Calculated properties

Compound	Symmetry	Case	Method	Remark	Result	experimental value
Sn2Cu	No. 164	-	DFT-PBEsol	-	electronic DOS in a window of about ±0.2 eV centered on the Fermi energy 0.433 states/eV per atom; average band velocity magnitude at E_F 10.92 10⁵ m/s; Drude plasma energy ħω_p averaged over directions 9.079 eV; ħω_p,ab 9.752 eV; c-axis Drude plasma frequency 7.554 eV; ⟨ρλ⟩ (orientational average) 7.871 10⁻¹⁶ Ω m²	-
WNbCSi	No. 25	on the lattice of WMoCSi	DFT-PBEsol	-	electronic DOS in a window of about ±0.2 eV centered on the Fermi energy 0.587 states/eV per atom; average band velocity magnitude at E_F 3.581 10⁵ m/s; Drude plasma energy ħω_p averaged over directions 4.683 eV; ⟨ρλ⟩ (orientational average) 10.32 10⁻¹⁶ Ω m²	-
CV2	No. 164	-	DFT (LDA)	-	electronic DOS in a window of about ±0.2 eV centered on the Fermi energy 0.549 states/eV per atom; average band velocity magnitude at E_F 2.276 10⁵ m/s	-
W3Ta	No. 131	-	RPBE	-	electronic DOS in a window of about ±0.2 eV centered on the Fermi energy 0.642 states/eV per atom	-
rock-salt ZrC	Fm-3m	at 12 GPa	SCAN	-	electronic DOS in a window of about ±0.2 eV centered on the Fermi energy 0.131 states/eV per atom	-
tetragonal lanthanum dicarbide	No. 139	+2.4% biaxial strain in the (001) plane, other dimensions held	WC	-	electronic DOS in a window of about ±0.2 eV centered on the Fermi energy 0.344 states/eV per atom; average band velocity magnitude at E_F 7.292 10⁵ m/s; elastic strain energy 13.27 meV per atom; mean in-plane stress σ_∥ (positive = tensile) 4.925 GPa	-
hexagonal molybdenum phosphide	-	at 4 GPa	DFT-PBEsol	-	electronic DOS in a window of about ±0.2 eV centered on the Fermi energy 0.372 states/eV per atom; average band velocity magnitude at E_F 6.447 10⁵ m/s; G_VRH 152.2 GPa; isotropic Young's modulus in the Voigt–Reuss–Hill (VRH) scheme 381.1 GPa; C11 388.4 GPa; C12 146.1 GPa	-
K	Im-3m	at 2 GPa	PBE+D3(BJ)	-	electronic DOS in a window of about ±0.2 eV centered on the Fermi energy 0.679 states/eV per atom; average band velocity magnitude at E_F 8.126 10⁵ m/s; Drude plasma energy ħω_p averaged over directions 4.674 eV; ⟨ρλ⟩ (orientational average) 17.82 10⁻¹⁶ Ω m²	K (Im-3m) at ambient pressure: plasma energy = 3.9 eV
rock-salt titanium nitride	-	-	DFT (r2SCAN)	-	electronic DOS in a window of about ±0.2 eV centered on the Fermi energy 0.407 states/eV per atom; average band velocity magnitude at E_F 7.313 10⁵ m/s; Drude plasma energy ħω_p averaged over directions 7.861 eV; ⟨ρλ⟩ (orientational average) 6.006 10⁻¹⁶ Ω m²	plasma energy = 7 eV
TaRhCo2	No. 123	-	WC	-	electronic DOS in a window of about ±0.2 eV centered on the Fermi energy 0.854 states/eV per atom; average band velocity magnitude at E_F 3.059 10⁵ m/s	-
bcc vanadium	-	at 3 GPa	DFT (LDA)	-	electronic DOS in a window of about ±0.2 eV centered on the Fermi energy 1.731 states/eV per atom; average band velocity magnitude at E_F 4.127 10⁵ m/s	-
cobalt(II) telluride	No. 194	on the lattice of RhTe	DFT-PBEsol	-	electronic DOS in a window of about ±0.2 eV centered on the Fermi energy 1.118 states/eV per atom; average band velocity magnitude at E_F 2.987 10⁵ m/s; ⟨ρλ⟩ (orientational average) 10.51 10⁻¹⁶ Ω m²	-
TaC2	No. 191	on the lattice of TaB2	revPBE	-	electronic DOS in a window of about ±0.2 eV centered on the Fermi energy 0.482 states/eV per atom; average band velocity magnitude at E_F 7.924 10⁵ m/s; Drude plasma energy ħω_p averaged over directions 10.08 eV; ħω_p,ab 10.32 eV; c-axis Drude plasma frequency 9.588 eV; ⟨ρλ⟩ (orientational average) 4.368 10⁻¹⁶ Ω m²	-
yuanjiangite (AuSn)	-	+1.6% biaxial strain in the (11-20) plane, other dimensions held	DFT (r2SCAN)	-	electronic DOS in a window of about ±0.2 eV centered on the Fermi energy 0.325 states/eV per atom; average band velocity magnitude at E_F 11.86 10⁵ m/s; Drude plasma energy ħω_p averaged over directions 7.340 eV; ⟨ρλ⟩ (orientational average) 11.32 10⁻¹⁶ Ω m²; mean in-plane stress σ_∥ (positive = tensile) 2.762 GPa	-
AlB2-type tantalum diboride	No. 191	-	DFT-PBE	-	electronic DOS in a window of about ±0.2 eV centered on the Fermi energy 0.350 states/eV per atom; average band velocity magnitude at E_F 8.516 10⁵ m/s	-
AlB2-type zirconium diboride	-	at 5 GPa	DFT-PBEsol	-	electronic DOS in a window of about ±0.2 eV centered on the Fermi energy 0.096 states/eV per atom; Drude plasma energy ħω_p averaged over directions 4.528 eV; ħω_p,ab 4.606 eV; c-axis Drude plasma frequency 4.369 eV; ⟨ρλ⟩ (orientational average) 22.36 10⁻¹⁶ Ω m²; basal-plane ρλ 21.61 10⁻¹⁶ Ω m²	-
TiAgMoAl5	No. 123	-	DFT-PBEsol	-	electronic DOS in a window of about ±0.2 eV centered on the Fermi energy 0.530 states/eV per atom; near-E_F spin polarization 2.96 %; G_VRH 77.07 GPa; isotropic Young's modulus in the Voigt–Reuss–Hill (VRH) scheme 192.7 GPa; C11 207.8 GPa; C12 92.31 GPa	-
WZrTi2N2	No. 38	-	DFT (r2SCAN)	-	electronic DOS in a window of about ±0.2 eV centered on the Fermi energy 0.518 states/eV per atom; Drude plasma energy ħω_p averaged over directions 3.660 eV; ⟨ρλ⟩ (orientational average) 13.76 10⁻¹⁶ Ω m²	-
W2VN3	P-6m2	-	DFT (r2SCAN)	-	electronic DOS in a window of about ±0.2 eV centered on the Fermi energy 0.475 states/eV per atom; G_VRH 216.2 GPa; isotropic Young's modulus in the Voigt–Reuss–Hill (VRH) scheme 544.7 GPa; C11 680.8 GPa; C12 173.3 GPa; C13 228.4 GPa	-
AgCuAl2	No. 156	-	revPBE+D3(BJ)	doubtful	electronic DOS in a window of about ±0.2 eV centered on the Fermi energy 0.270 states/eV per atom	-
TaHfC2	No. 164	-	DFT (r2SCAN)	-	electronic DOS in a window of about ±0.2 eV centered on the Fermi energy 0.263 states/eV per atom; average band velocity magnitude at E_F 6.538 10⁵ m/s	-
boron phosphide	No. 194	-	MS2	-	electronic DOS in a window of about ±0.2 eV centered on the Fermi energy 0.240 states/eV per atom; average band velocity magnitude at E_F 10.69 10⁵ m/s; total energy per atom referenced to the wurtzite (B4) structure 1410 meV per atom	-
B2 RuZr	Pm-3m	-	DFT-PBE	-	electronic DOS in a window of about ±0.2 eV centered on the Fermi energy 0.307 states/eV per atom; average band velocity magnitude at E_F 6.966 10⁵ m/s; Drude plasma energy ħω_p averaged over directions 4.970 eV; ⟨ρλ⟩ (orientational average) 15.64 10⁻¹⁶ Ω m²	-
face-centered cubic lithium	-	-	DFT-PBEsol	-	electronic DOS in a window of about ±0.2 eV centered on the Fermi energy 0.499 states/eV per atom; average band velocity magnitude at E_F 7.926 10⁵ m/s; G_VRH 5.66 GPa; isotropic Young's modulus in the Voigt–Reuss–Hill (VRH) scheme 14.90 GPa; C11 16.05 GPa; C12 12.32 GPa	Li (phase not stated): Young's modulus = 11.47 GPa (83 K); Li (β (bcc, A2), Im-3m): shear modulus = 4.2 GPa
V3Co	No. 223	on the lattice of V3Rh	DFT-PBEsol	-	electronic DOS in a window of about ±0.2 eV centered on the Fermi energy 0.875 states/eV per atom; maximum local spin moment 0.000 Bohr magnetons	-
nickel monoboride	No. 63	-3.6% biaxial strain in the (100) plane, other dimensions held	DFT-PBEsol	-	electronic DOS in a window of about ±0.2 eV centered on the Fermi energy 0.265 states/eV per atom; average band velocity magnitude at E_F 4.611 10⁵ m/s; Drude plasma energy ħω_p averaged over directions 4.881 eV; ⟨ρλ⟩ (orientational average) 11.52 10⁻¹⁶ Ω m²; elastic strain energy 46.33 meV per atom; mean in-plane stress σ_∥ (positive = tensile) -28.76 GPa	-
Ti2CN	No. 187	-	DFT (r2SCAN)	-	electronic DOS in a window of about ±0.2 eV centered on the Fermi energy 0.350 states/eV per atom; average band velocity magnitude at E_F 4.608 10⁵ m/s; Drude plasma energy ħω_p averaged over directions 4.304 eV; ħω_p,ab 3.244 eV; c-axis Drude plasma frequency 5.876 eV; ⟨ρλ⟩ (orientational average) 13.29 10⁻¹⁶ Ω m²	-
ScSe	Fm-3m	on the lattice of YSe	SCAN	-	electronic DOS in a window of about ±0.2 eV centered on the Fermi energy 0.769 states/eV per atom; average band velocity magnitude at E_F 5.539 10⁵ m/s	-
LaCd2Ge2	No. 164	-	DFT-PBEsol	-	electronic DOS in a window of about ±0.2 eV centered on the Fermi energy 0.477 states/eV per atom; G_VRH 21.81 GPa; isotropic Young's modulus in the Voigt–Reuss–Hill (VRH) scheme 58.91 GPa; C11 110.6 GPa; C12 43.33 GPa; C13 47.30 GPa	-
LiPt3	No. 221	on the lattice of LiAu3	DFT (LDA)	-	electronic DOS in a window of about ±0.2 eV centered on the Fermi energy 0.692 states/eV per atom; average band velocity magnitude at E_F 4.500 10⁵ m/s	-
InZnSb	No. 129	on the lattice of NaZnSb	PBEsol+D3(BJ)	-	electronic DOS in a window of about ±0.2 eV centered on the Fermi energy 0.373 states/eV per atom	-
C54 TiSi2	Fddd	+1.5% uniaxial strain along [010], other dimensions held	DFT-PBEsol	-	electronic DOS in a window of about ±0.2 eV centered on the Fermi energy 0.368 states/eV per atom; Drude plasma energy ħω_p averaged over directions 5.134 eV; ⟨ρλ⟩ (orientational average) 12.13 10⁻¹⁶ Ω m²; elastic strain energy 3.149 meV per atom; uniaxial tensile stress (negative in compression) 4.726 GPa	unstrained TiSi2 (Fddd): plasma energy = 4.2 eV (Drude fit to optical constants)